First-principles data

When orthorhombic AlB4As5 (space group Imm2) is calculated with MACE-MPA-0 (machine-learned potential), the V/N is 15.4 Å³ per atom. We ran non-SCC DFTB (tight binding) on hexagonal SiO2 (space group P6_222) (uniaxial strain ε = -1.6% along [0001]) and found that its V/N is 13.0 Å³ per atom. In experiments on unstrained SiO2 (P6222), the volume is 13.23 Å³/atom (diffraction). When orthorhombic Ta2P (space group Pnma) is calculated with PET-OMat-S (machine-learned potential), the V/N is 15.9 Å³ per atom. We ran DFT-PBEsol on monoclinic Co3NiAl2 (space group Cm) (+1.6% (100) biaxial strain) and found that its V/N is 11.3 Å³ per atom. When monoclinic Pt3AgAu (space group Cm) (atomic ordering with R3m symmetry) is calculated with DFT-r2SCAN, the V/N is 16.0 Å³ per atom. We ran DFT-PBEsol on monoclinic HfTa2W8 (space group C2/m) (uniaxial strain ε = +0.75% along [001]) and found that its V/N is 16.3 Å³ per atom. We ran r²SCAN+D3(BJ)-ATM on monoclinic C4O2Se4 (space group P2_1/c) (under 6 GPa pressure) and found that its V/N is 15.1 Å³ per atom. We ran DFT-PBEsol on triclinic Th2NAsO (space group P1) and found that its V/N is 19.4 Å³ per atom. When HfTi2VO8 (space group C222) (+1.6% biaxial strain in the (100) plane) is calculated with DFT-PBEsol, the V/N is 11.9 Å³ per atom. We ran DFT-r2SCAN on monoclinic Sc2IrNi2Pt (space group C2/c) and found that its V/N is 15.1 Å³ per atom. When rhombohedral NiS2 (space group R-3m) is calculated with optB88-vdW, the V/N is 17.6 Å³ per atom. In the lab, NiS2 (Pa-3) shows a volume of 15.24 Å³/atom (135 K, diffraction). When rhombohedral Al3Se2 (space group R-3m) is calculated with DFT (LDA), the V/N is 19.0 Å³ per atom.